magnesium orthogermanate (P-3m1) ((0001) biaxial strain, ε = -1%) was studied in DFT (PBE) (remark: doubtful), where its harmonic average of the effective mass of holes over crystal directions equals 5.611 m_e.
Within DFT (PBEsol), RuTi (P4/nmm) is found to have a crystallographic density Dx of 8.512 g/cc, an average distance from each atom to its closest neighbor of 2.519 angstrom, a unit-cell edge length a of 3.091 angstrom, a unit-cell parameter c of 6.082 angstrom and an average distance from the Ru site to its 9 nearest neighbors of 2.719 angstrom.
Within BLYP, Ga2IrLi (Fm-3m) ((001) biaxial strain, ε = +3%) is found to have a near-Fermi-level density of states (DOS, window half-width ≈ 0.2 eV) of 0.437 states/eV per atom, an average Fermi velocity of 7.031 10⁵ m/s and an average in-plane stress (tensile positive) of 1.962 GPa.
Within MACE-MPA-0 (machine-learned potential), α-quartz silica (P3221) is found to have an energy relative to the P63/mmc phase of -2.25 meV per atom.
PI3 (P63) was studied in DFT-LDA, where its atomic volume equals 32.3 Å^3/atom.
AlGa3P4 (Pmm2) (-2% [001] uniaxial strain) was studied in PET-OMat-S (machine-learned potential), where its ΔE vs. the undeformed cell equals 2.311 meV per atom and its axial stress under uniaxial loading (tensile positive) equals -1.716 GPa.
HfN3Zr2 (P21/m) was studied in WC, where its near-Fermi-level density of states (DOS, window half-width ≈ 0.4 eV) equals 0.306 states/eV per atom and its total energy with respect to the P2/m-ordered phase equals -4.383 meV per atom.
Within PET-MAD-S 1.6 (machine-learned potential), PtRu (P-6m2) is found to have an atomic volume of 14.4 Å^3/atom.
PrOBr (P4/nmm) was studied in DFT (PBEsol), where its largest local magnetic moment (spin contribution) equals 1.887 μB.
Ti3Zr2 (R-3m) was studied in PW91, where its computed band gap equals 0.00 eV.
Within DFT (PBEsol), CoTi (Pm-3m) (constrained to the CoAl lattice) is found to have an average distance from each atom to its closest neighbor of 2.451 angstrom and an average distance from the Ti site to its 8 nearest neighbors of 2.451 angstrom.
Al2As2GaInSb2 (Pm) ((001) biaxial strain, ε = +1.2%) was studied in r2SCAN meta-GGA, where its maximum distance from Al to its first-shell neighbors equals 2.649 angstrom and its relative change in the (001) interplanar spacing equals -0.614 %.
Al2In2PSb3 (Pmm2) was studied in DFT (PBE), where its computed band gap equals 0.28 eV.
Within DFT (PBEsol), HfO6RuSr2 (C2/m) ((100) biaxial strain, ε∥ = +1%, ε⊥ = 0) is found to have an average distance from each atom to its closest neighbor of 2.110 angstrom, a shortest O–neighbor distance in the first coordination shell of 1.973 angstrom and a maximum distance from O to its first-shell neighbors of 2.063 angstrom.
RhRu3 (Pm-3m) ((110) biaxial strain, ε = +3%) was studied in PBEsol+SOC, where its near-Fermi-level density of states (DOS, window half-width ≈ 0.2 eV) equals 1.036 states/eV per atom and its average Fermi velocity equals 5.681 10⁵ m/s.
Within DFT (PBEsol), C6Ta5Zr (P2/m) ((001) biaxial strain, ε = -3%) is found to have a unit-cell edge length a of 5.316 angstrom, a b-axis lattice constant of 3.071 angstrom, a unit-cell parameter c of 7.924 angstrom, a crystallographic density Dx of 13.71 g/cc, an average distance from each atom to its closest neighbor of 2.196 angstrom and a shortest Ta–neighbor distance in the first coordination shell of 2.181 angstrom.
Within MACE-MPA-0 (machine-learned potential), Ga3O6Sc (R3) (constrained to the Ga3AlO6 lattice) is found to have a Voigt–Reuss–Hill shear modulus of 91.54 GPa, a polycrystalline Young's modulus (Hill) of 246.6 GPa, an elastic tensor component C11 of 430.9 GPa, an elastic tensor component C12 of 245.0 GPa, an elastic tensor component C13 of 192.5 GPa and an elastic tensor component C33 of 336.0 GPa.
Within MACE-MPA-0+D3(BJ) (machine-learned potential), AgCu7O4 (P2/m) is found to have an atomic volume of 13.2 Å^3/atom.
TiHfCN (Cm) (+1.5% uniaxial strain along [010]) was studied in DFT (PBEsol), where its unit-cell edge length a equals 13.63 angstrom, its b-axis lattice constant equals 3.163 angstrom, its unit-cell parameter c equals 6.201 angstrom, its crystallographic density Dx equals 9.659 g/cc, its average distance from each atom to its closest neighbor equals 2.170 angstrom and its shortest Ti–neighbor distance in the first coordination shell equals 2.119 angstrom.
Within DFT (PBEsol), C2SiTi (R3m) is found to have a lowest zone-center optical phonon frequency (negative if imaginary) of 164.7 cm-1.
NaCl-type yttrium monoselenide ((001) biaxial strain, ε = -3%) was studied in DFT (PBE), where its atomic volume equals 22.8 Å^3/atom. When unstrained YSe (Fm-3m) is measured, the volume is 23.76 Å³/atom (diffraction).
Mo2W (P-3m1) ((0001) biaxial strain, ε∥ = +1%, ε⊥ = 0) was studied in r2SCAN meta-GGA (remark: without LO-TO splitting), where its highest phonon wavenumber at q = 0 (without LO–TO splitting) equals 231 cm-1.
Within r2SCAN meta-GGA, S3Se2Zn5 (I-4m2) is found to have an atomic volume of 20.8 Å^3/atom.
Within DFT (PBE), CCrV (P21212) is found to have a magnetization M of 0.00 Bohr magnetons per atom.